Calculated properties

tetragonal silver antimony disulfide [No. 99]; MS2; volume per atom 21.8 Å^3/atom [experiment: AgSbS2 (C2/c): volume 23.17 Å³/atom (diffraction)]